compound  space group  system  method  remark  result  measured
Ga2AlPSb2  P3m1  +0.75% uniaxial strain along [1-100]  r²SCAN+SOC  -  calculated band gap 0.00 eV  -
cubic K2NaP  F-43m  -  PBEsol  without LO-TO splitting  highest zone-center phonon frequency 165 cm-1  -
tetragonal SrAuCuSi2  I-4m2  uniaxially strained by -1.6% along [001]  r2SCAN  -  volume 18.5 Å³/atom  -
cubic MgZrFe4  F-43m  -  MS0  -  calculated band gap 0.00 eV  -
Au2SiTe3  Cmc21  -  MACE-MPA-0+D3(BJ) (machine-learned potential)  -  formation energy 0.07 eV/atom  -
rhombohedral Ga3AlBP5  R3m  -  PET-MAD-S 1.6 (machine-learned potential)  -  formation energy -0.40 eV/atom  -
orthorhombic InAl3P3As  Pmm2  -  PBEsol  -  shear modulus (Hill average) 40.20 GPa; Young's modulus (Hill average) 102.9 GPa; Poisson's ratio (Hill average) 0.280; Vickers hardness (empirical estimate) 6.071 GPa; longitudinal speed of sound in a polycrystal 6.222 km/s  -
tetragonal YFe2Ge2  I4/mmm  -  PBEsol  -  lattice constant a 3.935 Å; density 7.422 g/cm³; mean distance to the nearest neighbour 2.462 Å; mean distance from Ge to its 5 nearest neighbours 2.363 Å  a = 3.966, c = 10.43 Å (polycrystal, powder X-ray diffraction)
trigonal Ga2AlN3  P3m1  uniaxially strained by +3% along [0001]  PET-MAD-S 1.6+D3(BJ) (machine-learned potential)  -  energy relative to the unstrained cell 11.94 meV/atom; uniaxial stress, positive in tension 11.64 GPa  -
monoclinic HfTa2Nb2  C2/m  -  PBEsol  -  lowest optical phonon at the zone centre (negative if imaginary) 59.17 cm⁻¹  -
hcp gold  P63/mmc  uniaxially strained by +1% along [11-20]  r²SCAN+D3(BJ)  doubtful: the k-mesh, or the interpolation on it, may be too coarse  energy relative to the unstrained cell 0.827 meV/atom; uniaxial stress, positive in tension 1.435 GPa  -
trigonal ZrSn2S4Se2  P3m1  under an applied pressure of 4 GPa  HSE06+D3(BJ)  -  calculated band gap 0.82 eV  -
tetragonal SrMgAgSn2  I-4m2  -  r²SCAN+D3(BJ)+SOC  -  formation energy -0.48 eV/atom  -
rhombohedral Ga5Al2As4Sb3  R3m  -1.5% (10-10) biaxial strain, out-of-plane dimension fixed  SevenNet-0 (machine-learned potential)  -  lowest optical phonon at the zone centre (negative if imaginary) 21.22 cm⁻¹  -
tetragonal MgScAu2  P4/mmm  -  SOGGA  -  longitudinal speed of sound in a polycrystal 3.748 km/s; transverse speed of sound in a polycrystal 1.865 km/s; elastic Debye temperature 237.6 K  -
tetragonal Ti3NbPdPt  I4/mmm  -  PET-OMAD-S (machine-learned potential)  -  highest zone-centre vibration of the computed cell 276.9 cm⁻¹  -